Formula, Symmetry, Case, Functional, Remark, Largest spin moment on one atom [μB], measured
Sr2CuCrO3S, P4/nmm, "(100) surface, 3.9 Å film", hybrid DFT (HSE06), -, 2.467, -
Ti₂VO₆, "P4₂/mnm, #136", -, GAM, -, 0.968, -
V₂CdBr₆, "C2/m, #12", "two-dimensional (2D) nanosheet, layer count 2", r²SCAN+D3(BJ)-ATM, not the ground state, 2.710, -
La₂CoRhO₆(112̄0), "R3̄, #148", 11.2 Å thick, r²SCAN+rVV10, -, 2.820, -
TmVO₄(100), "I4₁/amd, #141", 7.1 Å thick, hybrid DFT (HSE06), -, 1.956, -
Ni₂AsPO₈, "Imm2, #44", -, SCAN0, -, 1.284, -
Cu₂CrSiSe₄, "Fmm2, #42", -, DFT (r2SCAN), doubtful, 3.826, -
Na₂CoSe₂, "Ibam, #72", -, hybrid DFT (HSE06), not the ground state, 2.482, -
ZrVSe₄, "P2/m, #10", -, HSE06+D3(BJ), -, 1.661, -
RuTlF₆(112̄0), "R3̄m, #166", 15.5 Å thick, DFT (r2SCAN), -, 1.824, -
MoBr₃, "Pmmn, #59", -, MS1, -, 2.120, -
ferroelectric LiTaO3, R3c, "Cd substituting for Ta, 1 in 8", DFT (r2SCAN), -, 0.330, -
IrCoNiAl₃(010), "Amm2, #38", 8.2 Å thick, DFT (r2SCAN), -, 1.290, -
Ca₈Al₁₁NiO₂₆, "P4̄, #81", -, DFT (r2SCAN), -, 1.973, -
MnPd5S, P4/mmm, -, hybrid DFT (HSE06), -, 4.428, -
Mg2Zn4S5Se, Cm, "In substituting for Zn (site 2 of 4), 1 in 12", DFT (PBEsol), doubtful, 0.052, -
monoclinic NaOH, "P2₁/m, #11", "point defect V_H⁰, 24-atom supercell", DFT (r2SCAN), doubtful, 0.721, -
RbK₂Bi, "Fm3̄m, #225", "point defect Sr_Rb, substitution level 1/8", TASK, -, 0.072, -
Na₂Mn₃Cl₈, "R3̄m, #166", -, DFT (PBEsol), -, 4.331, -
GdNbO4, I41/amd, -, DFT (PBEsol), -, 6.787, -
CaV₂O₆, "C2/m, #12", "point defect Ge_O (site 3 of 3), substitution level 1/18", AM05, "doubtful: differences from other cells or methods may come from unequal k-meshes, smearings or other settings", 0.630, -
Ca₃MnNiO₆, "R3̄c, #167", -, DFT (PBEsol), not the ground state, 2.417, "ordered moment = 2.2 μB (for Mn, neutron powder diffraction)"
AgCuAsO₄, "I4̄, #82", -, AM05, "doubtful: the moment doesn't fit the electron count, so bands are partly filled on this k-mesh", 0.481, -
beta-Ni₂P₂O₇(110), -, 14.9 Å thick, DFT (r2SCAN), not the ground state, 1.734, -
Ca₃FeN₃(001), "Cmcm, #63", 9.9 Å thick, MS1, -, 2.207, -
TiVO₄(001), "P2₁/m, #11", 17.9 Å thick, HISS, -, 0.802, -
Sr4HgSn2, R-3m, "Sb substituting for Sn, 1 in 8", r²SCAN+rVV10, -, 0.036, -
K₂NaInP₂, "C2/c, #15", "point defect C_P, substitution level 1/8", DFT (PBEsol), doubtful, 0.542, -
MnI₂O₆, "P2₁, #4", -, HLE17, not the ground state, 4.631, "ordered moment = 4.26 μB (for Mn, 1.6 K, neutron powder diffraction)"
Rb2PoBr6, Fm-3m, "In substituting for Po, 1 in 4", DFT (r2SCAN), -, 0.069, -
y-Y₂Si₂O₇, -, "point defect Cr_Si (site 2 of 2), substitution level 1/8", DFT (r2SCAN), doubtful: two programs disagree under PBEsol, 1.587, -
SrCoGe2O6, C2/c, "(001) surface, 7.9 Å film", hybrid DFT (HSE06), doubtful: the result may have an error that comes from the set-up or the analysis, 2.692, -